First-principles data

According to DFT-PBEsol, GeSi₃ [P6̄m2] (+0.75% isotropic strain within the (112̄0) plane) (remark: without LO-TO splitting) has a top optical phonon of 487 cm⁻¹. Measurements on Si0.75Ge0.25 (diamond-type random alloy, Fd-3m) find a highest zone-centre phonon of 502 cm⁻¹ (film, 300 K, Raman scattering).

At the PET-MAD-S 1.6 (machine-learned potential) level, SrPbTi₂O₆ [P4/mmm] (+1.5% isotropic strain within the (001) plane) (remark: without LO-TO splitting) shows a top optical phonon of 731 cm⁻¹.

According to DFT-r2SCAN, RuCuAl12 [Amm2] (remark: without LO-TO splitting) has a top optical phonon of 437 cm⁻¹.

At the Stillinger-Weber (force field) level, HgZnS2 [P3m1] (remark: without LO-TO splitting) shows a top optical phonon of 449 cm⁻¹.

At the PET-OMat-S (machine-learned potential) level, Cd₃ZnTe₄ [P3m1] (remark: without LO-TO splitting) shows a top optical phonon of 169 cm⁻¹.

At the MACE-MPA-0 (machine-learned potential) level, Ir₈GeSi₇ [Cm] (remark: without LO-TO splitting) shows a top optical phonon of 436 cm⁻¹.

At the DFT-PBE level, HfZrTi₂O₈ [Cmm2] (remark: without LO-TO splitting) shows a top optical phonon of 769 cm⁻¹.

According to DFT-PBEsol, TiHfSi [P6₃/mmc] (-1.2% isotropic strain within the (0001) plane) (remark: without LO-TO splitting) has a top optical phonon of 368 cm⁻¹.

According to PBE+D3(BJ), GaAlO3 [R3m] (remark: without LO-TO splitting) has a top optical phonon of 721 cm⁻¹.

At the PET-OMAD-S (machine-learned potential) level, In3GaN3As [Amm2] (remark: without LO-TO splitting) shows a top optical phonon of 525 cm⁻¹.

According to DFT-PBE, a 2D form of Bi₂Se₂Te (ε_biax = -2% in plane) (remark: without LO-TO splitting) has a top optical phonon of 173 cm⁻¹.

According to DFT-r2SCAN, LaLuIn₂O₆ [R32] (remark: without LO-TO splitting) has a top optical phonon of 652 cm⁻¹.

At the PET-OMAD-S (machine-learned potential) level, Ga₂InSbAs₂ [P3m1] (remark: without LO-TO splitting) shows a top optical phonon of 241 cm⁻¹.

At the Stillinger-Weber (force field) level, CdHgZnS₃ [P3m1] (-3.6% isotropic strain within the (0001) plane) (remark: without LO-TO splitting) shows a top optical phonon of 459 cm⁻¹.

According to SevenNet-l3i5 (machine-learned potential), ScVZn₂ [P4/mmm] (remark: without LO-TO splitting) has a top optical phonon of 252 cm⁻¹.

At the PET-OMAD-S+D3(BJ) (machine-learned potential) level, In₃GaSe₃S [P3m1] (pressurized to 1 GPa) (remark: without LO-TO splitting) shows a top optical phonon of 290 cm⁻¹.

According to GFN1-xTB (tight binding), CaF2-type NiSi₂ (+2% (111) biaxial strain, out-of-plane dimension fixed) (remark: without LO-TO splitting) has a top optical phonon of 167 cm⁻¹.

According to MACE-MPA-0 (machine-learned potential), Ba₃CaAs₂O [P4/mmm] (remark: without LO-TO splitting) has a top optical phonon of 341 cm⁻¹.

According to SevenNet-0 (machine-learned potential), Zn5HgS6 [P3m1] (remark: without LO-TO splitting) has a top optical phonon of 305 cm⁻¹.

According to DFT-PBEsol, TiHfO₄ [Cmmm] (remark: without LO-TO splitting) has a top optical phonon of 800 cm⁻¹.

According to DFT-PBEsol, ScGaAl₂N₄ [Pm] (+4.5% (010) biaxial strain, out-of-plane dimension fixed) (remark: without LO-TO splitting) has a top optical phonon of 651 cm⁻¹.

According to PET-OMAD-S+D3(BJ) (machine-learned potential), zinc-blende ZnS [F-43m] (-2% biaxial strain in the (111) plane) (remark: without LO-TO splitting) has a top optical phonon of 307 cm⁻¹. Measurements on unstrained ZnS (F-43m) find a highest zone-centre phonon of 278 cm⁻¹ (at 16 K, by Raman scattering).

At the CHGNet 0.3.0 (machine-learned potential) level, Sr₃HfSnO₇ [I4mm] (remark: without LO-TO splitting) shows a top optical phonon of 675 cm⁻¹.

According to MACE-MPA-0 (machine-learned potential), TlCu₂Br₃ [Cmcm] (remark: without LO-TO splitting) has a top optical phonon of 215 cm⁻¹.